Computed values

Crystal  Space group  Functional  Remark  Static εr  experiment
diindium tritelluride  No. 44  r2SCAN+rVV10  -  12.8  In2Te3 (F-43m): static permittivity 16 (298 K)
double perovskite barium zinc tungstate  -  DFT (PBE)  -  42.1  static permittivity 29.1 (ceramic, at 6.8 GHz, sintered at 1330 C)
CaTe₂O₅  No. 14  DFT-LDA  -  13.3  CaTe2O5 (phase not stated): static permittivity 19.3 (ceramic, at 10 GHz)
defect stannite HgIn₂Te₄  -  r2SCAN0  -  12.4  static permittivity 11.06 (defect stannite, single crystal, in the basal plane, 300 K, infrared reflectivity)
gallium(III) nitride  -  revPBE+D3  -  10.4  static permittivity 9 (300 K)
chalcopyrite AgGaSe2  I-42d  HSE06 hybrid DFT  -  9.7  static permittivity 9.05 (in the basal plane)
rock-salt RbF  Fm-3m  r2SCAN+rVV10  -  5.8  static permittivity 6.5 (NaCl structure, 300 K)
lead monoxide  No. 129  r2SCANh  -  14.1  static permittivity 25.9 (tetragonal)
Mn₄Nb₂O₉  No. 165  DFT-LDA  -  28.8  static permittivity 16 (at microwave frequency)
alpha-nitrate of potash  No. 62  r2SCAN meta-GGA  -  4.2  static permittivity 5 (298 K, at 60 MHz)
orthorhombic YFO  No. 62  PBE0  -  26.4  -
chalcopyrite cadmium germanium diphosphide  No. 122  HSE06 hybrid DFT  -  12.2  static permittivity 12.02 (chalcopyrite)
rock-salt SrSe  Fm-3m  HSEsol  -  10.3  static permittivity 8.5
perovskite rubidium manganese trifluoride  -  r2SCAN+rVV10, with HSE06's ε∞  -  7.7  static permittivity 8 (298 K, approximate, 100 Hz to 10 MHz, bridge method)
cubic strontium dichloride  -  DFT (PBE)  -  8.6  static permittivity 9.19 (298 K)
strontium gallate  No. 14  r2SCAN+D4  -  9.7  static permittivity 9.2 (ceramic, microwave frequency, sintered at 1275 C)
tetragonal cadmium diphosphide  -  r2SCAN meta-GGA  -  10.7  -
holmium ferrite  No. 62  HSE06+D3  -  23.6  -
LiH  Fm-3m  DFT (PBEsol)  -  14.2  static permittivity 12.9
wurtzite zinc(II) sulfide  -  PBE0  -  8.2  ZnS (F-43m): static permittivity 8.9 (300 K, oscillator fit to infrared reflectivity)
2H-molybdenum(IV) selenide  -  BLYP  it relaxed far from the starting structure  7.5  static permittivity 17.8 (2H, in the basal plane, infrared reflectivity)
zinc-blende boron monophosphide  -  DFT-LDA  -  9.3  static permittivity 11 (zincblende, 300 K)
Sr₂InNbO₆  No. 14  r2SCAN meta-GGA  -  24.8  Sr2InNbO6 (phase not stated): static permittivity 26 (ceramic, microwave frequency)
dilithium tetraborate  No. 110  DFT-LDA  -  6.8  static permittivity 8.2 (single crystal, surface-wave substrate)
zinc tantalate  No. 136  r2SCANh  -  37.8  ZnTa2O6 (Pbcn): static permittivity 38 (ceramic, microwave frequency)
wulfenite (lead(II) molybdate)  No. 88  DFT (PBE)  -  37.7  static permittivity 40.6 (along c, 297.5 K, dielectric measurement at 1.59 kHz)
zinc-blende beryllium telluride  -  revPBE  -  8.6  -
cobalt metatitanate  No. 148  HSE06+D3  D3 may have made this false  19.2  static permittivity 19.5 (ceramic, microwave frequency)
3R-copper(I) aluminate  -  HSE06 hybrid DFT  -  8.4  static permittivity 9.3 (single crystal, in the basal plane, infrared reflectance and fringe fit)
double perovskite Sr₂YbNbO₆  -  B3LYP  -  33.5  static permittivity 31 (ceramic, microwave frequency)
zinc(II) selenide  -  r2SCAN meta-GGA  -  9.5  static permittivity 9.2 (300 K)
gahnite (zinc aluminate)  -  r2SCANh  -  8.4  static permittivity 8.5 (spinel, ceramic, microwave frequency)